DFT results

| Formula | Space group | System | Theory | Remark | Result | experiment |
|---|---|---|---|---|---|---|
| Al<sub>4</sub>NiPt<sub>2</sub>Co | Cmmm | - | PBEsol | - | atomic volume 13 A^3/atom | - |
| SnGa<sub>2</sub>MgN<sub>4</sub> | Pmm2 | - | r²SCAN | - | lattice parameter along the a axis 3.294 angstrom; b 6.601 angstrom; unit cell dimension c 4.667 angstrom; density 5.539 g/cc; mean distance to the closest neighbouring atom 1.973 angstrom | - |
| AuRu<sub>5</sub> | P4/mmm | - | HSE06 | - | calculated VBM–CBM gap 0.0 eV | - |
| MnCu<sub>2</sub>GeS<sub>4</sub> | I-42m | - | PET-OMat-S (machine-learned potential) | - | elastic tensor component C<sub>44</sub> 38.51 GPa; VRH Poisson's ratio 0.327; longitudinal wave velocity of the polycrystalline aggregate 5.176 km/s; isotropic aggregate V<sub>S</sub> 2.626 km/s; elastic-constant Debye temperature T<sub>D</sub> 327.0 K | - |
| MgZnGa2Al2O8 | Imm2 | -0.5% biaxial strain in the (001) plane | PBEsol | - | m<sub>e</sub>* 0.30 m_0 | - |
| Pd<sub>2</sub>Ru<sub>5</sub>Si<sub>2</sub>Ge<sub>2</sub> | P3m1 | - | PET-OMat-S (machine-learned potential) | - | atomic volume 15 A^3/atom | - |
| manganese(II) nitride | I4/mmm | - | r²SCAN | doubtful: it includes the strain energy of another functional's geometry | ΔE<sub>f</sub> -0.2 eV per atom | formation enthalpy -194 kJ/mol (give or take 0.016, for the composition Mn₃N₁.₉₅, by oxide melt solution calorimetry) |
| AuPd<sub>4</sub>Ba<sub>2</sub>Sb<sub>3</sub> | P-4m2 | - | optPBE-vdW | - | atomic volume 25 A^3/atom | - |